DFT results

[HSE06] InAl3P3As (space group P1), Sn substituting for Al (site 2 of 3), 1 in 12: calculated widest gap in the density of states around E_F = 2.056 eV, calculated energy gap between occupied and unoccupied states = 0.000 eV
[HSE06] Na2Ti6O13 (space group C2/m), neutral O vacancy (site 2 of 7), 42-atom cell: calculated widest gap in the density of states around E_F = 3.129 eV, net spin magnetisation per cell = 2 μB, maximum local spin moment = 0.461 μB; vs measured: undoped Na2Ti6O13 (C2/m): band gap 3.5 eV (powder)
[r2SCAN] tetragonal SiS2 (space group I-42d), Sb substituting for Si, 1 in 8: calculated widest gap in the density of states around E_F = 1.225 eV, calculated energy gap between occupied and unoccupied states = 0.193 eV
[LDA] AuI (space group Cmme), S_I center, 1 in 16 (remark: doubtful: the moment doesn't fit the electron count, so bands are partly filled on this k-mesh): calculated widest gap in the density of states around E_F = 1.152 eV, calculated energy gap between occupied and unoccupied states = 0.000 eV
[r²SCANh] Al3Ga3AsSb5 (space group P3m1), neutral Ga_Al center (site 3 of 3), 36-atom cell: calculated widest gap in the density of states around E_F = 0.824 eV, calculated energy gap between occupied and unoccupied states = 0.824 eV
[HSE06] Mg2BaS3 (space group Immm), neutral V_Ba center, 30-atom cell: calculated widest gap in the density of states around E_F = 3.202 eV, calculated energy gap between occupied and unoccupied states = 0.000 eV, maximum local spin moment = 0.241 μB
[DSH] LuFrS2 (space group P63/mmc), Ca_Lu center, 1 in 8 (remark: doubtful: the k-mesh, or the interpolation on it, may be too coarse): calculated widest gap in the density of states around E_F = 3.003 eV, net spin magnetisation per cell = 0.500 μB, maximum local spin moment = 0.072 μB
[HSE06] Sb2AsS2, neutral V_As center in a sheet, 30-atom cell: calculated widest gap in the density of states around E_F = 0.771 eV, calculated energy gap between occupied and unoccupied states = 0.000 eV
[HISS] AgCuHgSiSe4 (space group I-4), Zn substituting for Hg, 1 in 4: calculated widest gap in the density of states around E_F = 1.539 eV, calculated energy gap between occupied and unoccupied states = 1.539 eV
[PBEsol+D3(BJ)] CuPS3 (space group P42/mnm), Te_S center (2-fold site), 1 in 24: calculated widest gap in the density of states around E_F = 0.802 eV, calculated energy gap between occupied and unoccupied states = 0.802 eV; vs measured: undoped CuPS3 (P42/mnm): band gap 2.2 eV (298 K, UV-vis diffuse reflectance)
[HSE06] Cu5Sc5O13 (space group P1) (remark: doubtful): calculated widest gap in the density of states around E_F = 0.598 eV
[HSE12s] Al4Ga2P3As3 (space group P3m1), Ge_Ga center (site 1 of 2), 1 in 8 (remark: doubtful): calculated widest gap in the density of states around E_F = 0.840 eV, net spin magnetisation per cell = 0.500 μB, maximum local spin moment = 0.080 μB
[HSE06] Pb4SnSeTe4 (space group I4mm): calculated widest gap in the density of states around E_F = 0.701 eV, calculated energy gap between occupied and unoccupied states = 0.701 eV
[LDA+U] Cu2BaO2 (space group I41/amd), Sr_Ba center, 1 in 6: calculated widest gap in the density of states around E_F = 1.786 eV, calculated energy gap between occupied and unoccupied states = 1.786 eV
[HISS] Ga6InP7 (space group R3m): calculated widest gap in the density of states around E_F = 2.241 eV, calculated energy gap between occupied and unoccupied states = 2.241 eV
[r²SCAN+D3(BJ)] In3Al3As4Sb2 (space group Cm), Pb substituting for In (next to 2 As and 2 Sb), 1 in 9: calculated widest gap in the density of states around E_F = 0.302 eV, calculated energy gap between occupied and unoccupied states = 0.000 eV
[GW (G₀W₀@PBE)] HgK2Rb2P2 (space group R-3m), Sb_P center, 1 in 8: calculated widest gap in the density of states around E_F = 1.475 eV, calculated energy gap between occupied and unoccupied states = 1.475 eV
[PBEsol] MnAuK2Br6 (space group P-1): calculated widest gap in the density of states around E_F = 0.516 eV, calculated energy gap between occupied and unoccupied states = 0.516 eV
[MVS] TaLaBa2O6 (space group R-3), Eu_La center, 1 in 4: calculated widest gap in the density of states around E_F = 2.852 eV, calculated energy gap between occupied and unoccupied states = 0.856 eV
[DD-RSH-CAM] Mo3WSe8 (space group P-6m2): calculated widest gap in the density of states around E_F = 1.338 eV, calculated energy gap between occupied and unoccupied states = 1.338 eV
[MS-PBEl] InScN2 (space group P3m1), Al_Sc center (site 2 of 2), 1 in 8: calculated widest gap in the density of states around E_F = 1.232 eV, calculated energy gap between occupied and unoccupied states = 1.232 eV
[r²SCAN+D3(BJ)] NbS3-I (space group P-1), Zr_Nb center (site 2 of 2), 25% Zr: calculated widest gap in the density of states around E_F = 0.223 eV, calculated energy gap between occupied and unoccupied states = 0.000 eV; vs measured: undoped NbS3 (P-1): band gap 1.0 eV (photoconduction edge)
[AM05] AgS2 (space group Cc): calculated widest gap in the density of states around E_F = 1.466 eV, calculated energy gap between occupied and unoccupied states = 1.466 eV
[DD-r²SCANH] SnSrK2Cl6 (space group R3), neutral Sr_K center (site 1 of 2), 30-atom cell (remark: doubtful): calculated widest gap in the density of states around E_F = 3.599 eV
[HSE06] Zn2MgO3 (space group P-3m1), neutral H_i center, 48-atom cell: calculated widest gap in the density of states around E_F = 2.921 eV, calculated energy gap between occupied and unoccupied states = 0.000 eV; vs measured: Zn2MgO3 (alloy, P63mc): band gap 3.99 eV (film, optical transmission)
[HSE06] Mo2LaRbO8 (space group P4/nnc), neutral V_O center, 24-atom cell: calculated widest gap in the density of states around E_F = 2.942 eV, calculated energy gap between occupied and unoccupied states = 2.446 eV
[DD-r²SCANH] Mg2SiO4 (space group P-3m1), Cr_Si center, 1 in 6: calculated widest gap in the density of states around E_F = 6.662 eV, calculated energy gap between occupied and unoccupied states = 6.662 eV, net spin magnetisation per cell = 2 μB, maximum local spin moment = 1.955 μB; vs measured: undoped Mg2SiO4 (forsterite, Pnma): band gap 8.7 eV (300 K, normal-incidence specular reflectance)
[WC] Be2SrP2 (space group I4/mmm): calculated widest gap in the density of states around E_F = 0.623 eV, calculated energy gap between occupied and unoccupied states = 0.623 eV
[r²SCANh] LiNa3I4 (space group Cmmm), Zn_Na center (site 2 of 2), 1 in 12: calculated widest gap in the density of states around E_F = 2.199 eV, calculated energy gap between occupied and unoccupied states = 1.063 eV, net spin magnetisation per cell = 1 μB, maximum local spin moment = 0.535 μB
[HSE06+D3(BJ)] SnGeS2Se2 (space group P3m1), neutral Se-on-Ge antisite, 24-atom cell: calculated widest gap in the density of states around E_F = 0.961 eV, calculated energy gap between occupied and unoccupied states = 0.961 eV
[HSE06] CuK6Si2O8 (space group P-1), P_O center (site 4 of 4), 1 in 16: calculated widest gap in the density of states around E_F = 1.606 eV, maximum local spin moment = 0.683 μB
[HSE12s] CdI3 (space group C2): calculated widest gap in the density of states around E_F = 2.807 eV, calculated energy gap between occupied and unoccupied states = 2.807 eV